Computed values

tetragonal silver indium sulfide
functional: r2SCAN+rVV10
cell volume per atom: 24.2 Å^3/atom
experiment: volume 24.16 Å³/atom (diffraction)

Nb4CuGeH2 in I422
functional: DFT-PBEsol
cell volume per atom: 12.7 Å^3/atom

K2Hg3Se4 (potassium mercury selenide) in #60
functional: r2SCAN+rVV10
cell volume per atom: 29.0 Å^3/atom

La-Th compound La4Th in #139
functional: r2SCAN+rVV10
cell volume per atom: 34.8 Å^3/atom

CuZrSiP in #129
functional: DFT-r2SCAN
cell volume per atom: 15.2 Å^3/atom

ThWB4 (thorium tungsten boride) in #65
functional: DFT-r2SCAN
cell volume per atom: 11.4 Å^3/atom

Ti3VC4 (titanium vanadium carbide) in #221
functional: DFT-r2SCAN
cell volume per atom: 9.8 Å^3/atom

KCl3 (potassium trichloride) in #4
functional: r2SCAN+rVV10
cell volume per atom: 27.4 Å^3/atom

Li5Zn4Si4 (lithium zinc silicide) in #160
functional: r2SCAN+rVV10
cell volume per atom: 15.1 Å^3/atom

PtTlAs (platinum thallium arsenide) in #198
functional: DFT-r2SCAN
cell volume per atom: 22.1 Å^3/atom

CaMoO3F2 in Cc
functional: DFT-r2SCAN
cell volume per atom: 14.5 Å^3/atom

ordered Ge0.5Si0.5Cl2 in #38
functional: r2SCAN+rVV10
cell volume per atom: 29.6 Å^3/atom

WSi2P4 in #194
functional: r2SCAN+rVV10
cell volume per atom: 18.6 Å^3/atom

MgBCH in #13
functional: DFT-r2SCAN
cell volume per atom: 9.6 Å^3/atom

alpha-ruthenium tetraphosphide
functional: DFT-r2SCAN
cell volume per atom: 15.5 Å^3/atom
experiment: RuP4 (P-1): volume 15.44 Å³/atom (diffraction)

Ho2CoGe6 (holmium cobalt germanide) in #38
functional: DFT-r2SCAN
cell volume per atom: 18.9 Å^3/atom

Li2IrSi3 (lithium iridium silicide) in #194
functional: DFT-r2SCAN
cell volume per atom: 14.1 Å^3/atom

Ti2AsSe in #187
functional: DFT-PBEsol
cell volume per atom: 16.7 Å^3/atom

GaTeCl in Pnnm
functional: DFT-r2SCAN
cell volume per atom: 30.2 Å^3/atom
experiment: volume 28.80 Å³/atom (diffraction)

CaCu2Ge2 in I4/mmm
functional: DFT-r2SCAN
cell volume per atom: 17.2 Å^3/atom

NaZnP in P63/mmc
functional: DFT-r2SCAN
cell volume per atom: 19.9 Å^3/atom

KCuTe2 (potassium copper telluride) in #129
functional: DFT-r2SCAN
cell volume per atom: 29.6 Å^3/atom

Hg2PbSeS2 in #5
functional: HSE06+D3
cell volume per atom: 24.8 Å^3/atom

ReNCl4 (rhenium nitride tetrachloride) in #79
functional: rev-vdW-DF2
cell volume per atom: 22.6 Å^3/atom